Simulation summary

Crystal  Space group  System  measured  Functional  Remark  Result
fluorite-type nickel disilicide  -  -  -  RPBE  -  N(E) within ~0.2 eV of EF 0.291 states/eV per atom; ⟨vF⟩ 6.714 10⁵ m/s
Ba3HfO5  I4/mcm  -  -  PBE  -  heat of formation -2.87 eV atom⁻¹
In4PAsSb2  R3m  -  -  PET-MAD-S 1.6 (machine-learned potential)  -  second-order elastic constant C44 20.01 GPa
ordered TiVSi1.5Ge0.5  Pm, no. 6  -  -  LDA (VWN)  -  N(E) within ~0.2 eV of EF 0.707 states/eV per atom
Ti4AlSiC2  Pm  at 5 GPa  -  PBEsol  -  longest C bond length in the first coordination shell 2.077 Å; (V − V0)/V0 -2.965 %
hafnium(IV) selenide (HfSe2)  -  sheet  -  PBE  -  lattice constant a 3.773 Å; ⟨dNN⟩ 2.689 Å; distance between the outermost atomic planes 3.152 Å
GeC7  P-43m, no. 215  -  -  GFN1-xTB (tight binding)  -  computed band gap 4.48 eV
In2SbBi  P21/m, no. 11  under biaxial strain of +1.6% in the (001) plane  -  PET-OMAD-S (machine-learned potential)  -  volume per atom 28.7 Å^3/atom
ordered Ge0.5Sn1.5C3  Cm, no. 8  -  -  PBE  -  N(E) within ~0.2 eV of EF 0.235 states/eV per atom
cubic indium monophosphide  F-43m, no. 216  [001] axis strained uniaxially by +1.6%  unstrained InP (F-43m): density 4.78 g/cm³ (single crystal, 298 K)  PBEsol  -  crystallographic density Dx 4.739 g/cm^3; ⟨dNN⟩ 2.551 Å; shortest bond length from P to its first coordination sphere 2.551 Å; longest P bond length in the first coordination shell 2.551 Å; average transverse strain -0.562 %
Ga2PCl  P-6m2, no. 187  -  -  rev-vdW-DF2  -  lattice constant a 3.853 Å; lattice parameter c 17.93 Å; crystallographic density Dx 2.966 g/cm^3; ⟨dNN⟩ 2.475 Å
diamond-cubic germanium  Fd-3m, no. 227  -  bulk modulus 77.2 GPa (isothermal)  GFN1-xTB (tight binding)  -  bulk modulus K 69 GPa
Cu3In2AlO6  C2/m, no. 12  under biaxial strain of +3% in the (001) plane  -  HSE06  -  computed band gap 1.85 eV
tetragonal barium metatitanate  -  under biaxial strain of +3% in the (110) plane  unstrained BaTiO3 (P4mm): highest zone-centre phonon 519 cm⁻¹ (polycrystal, Raman)  LDA  without LO-TO splitting  highest Γ-point phonon frequency 534 1/cm
ordered SnS1.25Se0.75  P3m1, no. 156  -  -  LDA  doubtful: it includes the strain energy of another functional's geometry  heat of formation -0.48 eV atom⁻¹
ordered ScGa0.5Al0.5O3  P-6m2, no. 187  -  -  PBEsol  doubtful: it includes the strain energy of another functional's geometry  heat of formation -3.06 eV atom⁻¹
Ni  Fm-3m  -2.25% uniaxial strain along [110]  unstrained Ni (Fm-3m): volume 10.94 Å³/atom (293 K, diffraction)  PBE  -  volume per atom 10.7 Å^3/atom
CsCl-type ruthenium monoaluminide  -  -  shear modulus 106 GPa (polycrystal, experimental column of Table 8), Young's modulus 271 GPa (polycrystal, experimental column of Table 8)  PBEsol  -  N(E) within ~0.2 eV of EF 0.773 states/eV per atom; GH 116.5 GPa; Hill Young's modulus EH 297.3 GPa; second-order elastic constant C11 342.9 GPa; second-order elastic constant C12 159.9 GPa; second-order elastic constant C44 137.0 GPa
ordered Ge2.5Si0.5N4  R-3m, no. 166  -  -  PBE  -  heat of formation -0.10 eV atom⁻¹
Al3PAs2  I-4m2, no. 119  -  -  PBE  -  heat of formation -0.53 eV atom⁻¹
Pd3Ag3Sn2  Pmm2, no. 25  under biaxial strain of +2% in the (001) plane  -  PBE  -  computed band gap 0.00 eV
SnTiS4  P3m1, no. 156  -  -  HSE06  -  computed band gap 1.25 eV
TaW3S8  Cm  -1% biaxial strain in the (100) plane  -  PBE+D3(BJ)  -  volume per atom 17.3 Å^3/atom
Ge3Sb4  P31c  -  -  PBEsol  -  crystallographic density Dx 5.520 g/cm^3; ⟨dNN⟩ 2.692 Å; lattice constant a 11.15 Å; lattice parameter c 7.878 Å; mean bond length between the Sb site and its 3 nearest neighbours 2.723 Å